DFT results

crystal, space group, system, experiment, functional, remark, result
scheelite-type YbLiF4, -, -, -, r²SCAN, -, isochoric specific heat at 298 K 0.489 J/(g K)
iron indium fluoride FeInF6, "P-31c, trigonal", -, -, r²SCAN+U, -, mean on site force constant (Fe) 331 N/m; mean on site force constant (In) 329 N/m; mean on site force constant (F) 127 N/m
thallium bromide TlBr2, "Pnna, orthorhombic", -, -, r²SCAN+SOC, -, undoped carriers of each sign (900 K) 5.4e+15 per cm³
CrVO4-type VPO4, -, at 300 K, -, r²SCAN+U, -, frequency below which heat is carried (50%) 108 cm-1; frequency below which heat is carried (90%) 258 cm-1
ordered Mg0.5Hg0.5S, "R3m, rhombohedral", holes, -, r²SCAN+SOC, "The undoped crystal's own electrons and holes change the coefficient by 10 μV/K or more up to 10¹⁸ per cm³ at 900 K, and the second set's often at heavier doping and lower temperature too. Those values hang on the gap, and on giving electrons and holes the same relaxation time. r2SCAN usually makes a gap too narrow. HSE06 gives these bands a gap of 1.68 eV", Seebeck coefficient at 900 K (doping 1e+18 per cm³) 699 μV/K; Seebeck coefficient at 900 K (doping 1e+19 per cm³) 523 μV/K; Seebeck coefficient at 900 K (doping 1e+20 per cm³) 326 μV/K; Seebeck coefficient at 900 K (doping 1e+21 per cm³) 140 μV/K
B4CO4, I-4, -, -, r²SCAN, -, strongest infrared line 1174 cm-1; strongest infrared line's intensity 1732 km/mol; total infrared intensity 9004 km/mol; highest polar longitudinal frequency 1320 cm-1
manganese scandium indium sulfide MnScInS4, "Imma, orthorhombic", at 300 K, -, r²SCAN, -, lattice thermal conductivity within one 100 nm grain (a) 2.4 W/(m K); lattice thermal conductivity within one 100 nm grain (b) 3.0 W/(m K); lattice thermal conductivity within one 100 nm grain (c) 2.4 W/(m K)
lithium gadolinium chloride LiGdCl4, "I41/a, tetragonal", -, -, r²SCAN, -, mean on site force constant (Li) 38 N/m; mean on site force constant (Gd) 125 N/m; mean on site force constant (Cl) 67 N/m
Ta2Ni3S8, Pbam, electrons, -, r²SCAN+SOC, "The undoped crystal's own electrons and holes change the coefficient by 10 μV/K or more up to 10¹⁸ per cm³ at 600 K and up to 10¹⁹ at 900 K, and the second set's often at heavier doping and lower temperature too. Those values hang on the gap, and on giving electrons and holes the same relaxation time. r2SCAN usually makes a gap too narrow. HSE06 gives these bands a gap of 1.08 eV", Seebeck coefficient at 300 K (doping 1e+18 per cm³) -592 μV/K; Seebeck coefficient at 300 K (doping 1e+19 per cm³) -395 μV/K; Seebeck coefficient at 300 K (doping 1e+20 per cm³) -208 μV/K; Seebeck coefficient at 300 K (doping 1e+21 per cm³) -60 μV/K
BaSbO4B, "Pnma, orthorhombic", electrons, -, r²SCAN+SOC, -, "highest power factor over relaxation time (with a coefficient of at least 100 microvolt per K, 300 K) 7.6 ×10¹⁰ W/(m K² s)"
barium bismuth aluminum oxide BaBi2Al2O7, "R32, rhombohedral", -, -, r²SCAN, without LO-TO splitting, top optical phonon 939 cm⁻¹
CaSO4, "P6422, hexagonal", -, "CaSO4 (anhydrite, Cmcm): static permittivity = 6.09", r²SCAN, -, static permittivity 6.0
rocksalt PbTe, "Fm-3m, cubic", -, -, r²SCAN, -, "rms displacement along one axis (Te, 0 K) 4.2 pm; rms displacement along one axis (Te, 300 K) 10.7 pm; rms displacement along one axis (Pb, 0 K) 4.2 pm; rms displacement along one axis (Pb, 300 K) 13.5 pm"
Zn2CaTeO6, "R3, rhombohedral", -, -, r²SCAN, -, elastic constant (C11) 240 GPa; elastic constant (C12) 119 GPa; elastic constant (C13) 84.7 GPa; elastic constant (C33) 198 GPa; elastic constant (C44) 53.4 GPa; elastic constant (C14) -2.0 GPa
Zn2SnF6, P-31m, -, -, r²SCAN, has imaginary modes, most imaginary phonon frequency -32 cm-1; highest phonon frequency 441 cm-1; highest longitudinal phonon frequency at gamma 440 cm-1
α-Ta2SrO6, -, electrons, -, HSE06+SOC, -, Seebeck coefficient at 600 K (doping 1e+18 per cm³) -640 μV/K; Seebeck coefficient at 600 K (doping 1e+19 per cm³) -442 μV/K; Seebeck coefficient at 600 K (doping 1e+20 per cm³) -250 μV/K; Seebeck coefficient at 600 K (doping 1e+21 per cm³) -101 μV/K
ordered Cd0.5Zn0.5Se, "P3m1, trigonal", -, -, r²SCAN+SOC, -, undoped carriers of each sign (600 K) 1.9e+14 per cm³; undoped carriers of each sign (900 K) 1.7e+16 per cm³
Mg2MnSe3, Imm2, -, -, r²SCAN+rVV10 and HSE06, -, highest polar longitudinal frequency 335 cm-1
barium strontium vanadium nitride BaSrV4N8, "P-31m, trigonal", -, -, r²SCAN, -, electron Frohlich coupling 3.62; hole Frohlich coupling 1.85; hole polaron binding 124 meV; mean longitudinal polar phonon 67 meV
erbium iridium germanide Er4Ir7Ge6, "Im-3m, cubic", -, -, r²SCAN, -, highest phonon frequency 256 cm-1; mean phonon frequency 150 cm-1; Debye temperature of the mean phonon frequency 287 K; widest phonon gap 23 cm-1; zero point energy 27.9 meV/atom; isochoric specific heat at 298 K 0.165 J/(g K)
strontium magnesium bismuth antimonide Sr2MgBiSb, "Cmc21, orthorhombic", -, -, r²SCAN+rVV10 and r²SCAN, -, electron Frohlich coupling 0.714; electron polaron binding 14 meV; electron polaron mass 0.34 m_e; hole Frohlich coupling 0.864; hole polaron binding 17 meV; mean longitudinal polar phonon 19 meV
copper germanide Cu5Ge, "Cmmm, orthorhombic", -, -, r²SCAN, without LO-TO splitting, top optical phonon 232 cm⁻¹
La2Te4O11, "C2/c, monoclinic", -, volume = 15.78 Å³/atom (diffraction), r²SCAN, -, volume 16.1 Å³ per atom
neodymium copper oxide Nd4Cu2O7, "C2/m, monoclinic", at 300 K, -, r²SCAN, -, median speed (heat carriers along the worst direction) 1.6 km/s; median lifetime (heat carriers along the worst direction) 3.8 ps